Simulation summary

1. CaGa$_2$Se$_4$ in P$\bar{4}$2m: PBEsol+D3(BJ) cell volume per atom 27 A^3/atom [expt.: CaGa2Se4 (Fddd): volume 25.00 Å³/atom (diffraction)]
2. CaLaZnCu in P3m1: DFT-r2SCAN cell volume per atom 26 A^3/atom